{"compound": "ordered Ta0.5Nb0.5Ge2", "space_group": "C2/m", "method": "r2SCAN+SOC", "density of states within about 0.2 eV of the Fermi energy [states/eV per atom]": 0.269}
{"compound": "Ga3Nb4Ta", "space_group": "I4/mcm", "system": "(101)-oriented surface, 6.8 Å film", "method": "hybrid DFT (HSE06)", "vacuum work function [eV]": 3.87}
{"compound": "Au3Ba2Ge", "space_group": "Pmm2", "method": "DFT (r2SCAN)", "lattice parameter a [Å]": 4.418, "b lattice parameter [Å]": 4.707, "length of lattice vector c [Å]": 8.121}
{"compound": "FeHfLiO6Ti", "space_group": "R3", "method": "DFT (r2SCAN)", "formation energy per atom [eV/atom]": -2.84}
{"compound": "wolframite-type GaNbO4", "method": "hybrid DFT (HSE06)", "volume per atom [Å³ per atom]": 10.6, "experiment": "GaNbO4 (C2): volume 12.59 Å³/atom (diffraction)"}
{"compound": "AgCuGeSe3", "space_group": "Cc", "system": "(010) surface, 18.1 Å film", "method": "DFT (PBEsol)", "remark": "doubtful: the gap is so narrow that the bands may be crossed or inverted", "calculated minimum direct band gap [eV]": 0.077}
{"compound": "Ca2CuO3", "space_group": "Immm", "system": "Ge-for-Cu substitution, 1 in 5", "method": "DFT (r2SCAN)", "density of states within about 0.4 eV of the Fermi energy [states/eV per atom]": 0.169}
{"compound": "2Ha-Se2Ta", "system": "Sc-for-Ta substitution, 1 in 8", "method": "rev-vdW-DF2", "substitutional energy [eV]": -0.97}
{"compound": "LaLi2NaP2", "space_group": "P-3m1", "system": "(11-20)-oriented surface, 10.7 Å film", "method": "HISS", "conduction band minimum below the vacuum level [eV]": 2.46}
{"compound": "BiTaO4", "space_group": "Pnc2", "system": "neutral Bi-on-Ta antisite, 24-atom cell, from the pure elements", "method": "DFT-LDA", "remark": "doubtful: it includes the strain energy of another functional's geometry", "formation enthalpy [eV]": 7.11}
{"compound": "Hf2Rh4ScZn", "space_group": "R-3m", "system": "(10-10)-oriented surface, 6.4 Å film", "method": "HSE12s", "vacuum work function [eV]": 3.63}
{"compound": "Fe4Rh5Zn", "space_group": "P4/mmm", "system": "(110)-oriented surface, 4.2 Å film", "method": "HSEsol", "density of states within about 0.2 eV of the Fermi energy [states/eV per atom]": 0.338, "spin polarisation in the vicinity of the Fermi level [%]": -24.65, "largest single-site spin moment (m_max) [μB]": 3.677}